Computed values

GGA-PBEsol predicts that the (0001) facet of Mg₄In₃ (space group #176) (film thickness 5.3 Å) has a work function of 3.9 eV. LDA gives the (110) facet of Ca₄YIn₅ (space group #123) (film thickness 8.0 Å) (remark: doubtful: the cells may differ in a second way, such as a distortion that only some of them made, so their differences needn't come from the stated change) a work function of 3.8 eV. PBEsol+SOC predicts that the (0001) surface of CrRh3 (space group P63/mmc) (8.4 Å film) has a work function of 5.0 eV. GGA-PBEsol predicts that the (010) facet of Y₂Cu₂Ga (space group #15) (film thickness 8.1 Å) has a work function of 3.4 eV. r²SCAN+SOC gives the (100) surface of SrIr2Si2 (space group I4/mmm) (16.4 Å film) a work function of 4.1 eV. HSE gives the (100) surface of AgSnBi (space group I4mm) (8.4 Å film) a work function of 4.1 eV. r²SCAN gives the (110) facet of Rh₂Sn (space group #62) (film thickness 5.0 Å) a work function of 4.6 eV. r²SCAN gives the (110) facet of HfTa₅Mo₄ (space group #123) (film thickness 4.5 Å) a work function of 4.5 eV. GGA-PBEsol gives the (11-20) surface of Fe2CoNi3 (space group P-3m1) (4.9 Å film) a work function of 4.4 eV. HSE gives the (110) facet of NbRu₃Co₂Al₄ (space group #99) (film thickness 4.2 Å) (remark: doubtful) a work function of 4.6 eV. HSE12s+SOC predicts that the (110) facet of MgPt₂Al (space group #123) (film thickness 6.1 Å) has a work function of 4.4 eV. r²SCAN predicts that the (11-20) surface of Sc4GaC2Sb (space group P-6m2) (8.3 Å film) has a work function of 2.9 eV. HISS gives the (110) facet of half-Heusler LiGaSi (film thickness 10.3 Å) a work function of 4.2 eV. HSE predicts that the (110) surface of MgMo4Ir5 (space group P4/mmm) (7.8 Å film) has a work function of 4.7 eV. LDA predicts that the (101) surface of NbSn2 (space group I4/mcm) (4.3 Å film) has a work function of 4.4 eV. GGA-PBEsol gives the (101) surface of Nb2Si (space group I4/mcm) (9.8 Å film) a work function of 4.0 eV. LDA gives a (010) film of RuCuO4 (about 9 Å thick ({100} on the underlying tetragonal axes), with Se for the outermost O) a work function of 5.8 eV. r²SCAN+SOC predicts that the (10-10) facet of Sc₃Pd₂Al₃Si (space group #189) (film thickness 6.1 Å) has a work function of 3.5 eV. LDA gives the (110) facet of TiNiCuAl (space group #216) (film thickness 8.3 Å) a work function of 4.5 eV. r²SCAN+SOC predicts that the (100) surface of PdAu4Ag3 (space group I4/mmm) (10.1 Å film) has a work function of 4.8 eV. GAM gives the (10-11) facet of Pt₂PdGe₄ (space group #166) (film thickness 10.2 Å) a work function of 4.5 eV. r²SCAN gives the (110) facet of SnSeTe (space group #12) (film thickness 7.6 Å) a work function of 4.9 eV. HSE predicts that the (11-20) facet of YZrB₄ (space group #191) (film thickness 4.8 Å) has a work function of 3.6 eV. r²SCAN gives the (111) facet of body-centered cubic elemental sodium (film thickness 19.3 Å) a work function of 2.6 eV. Experiment gives Na (Im-3m) a work function of 2.75 eV.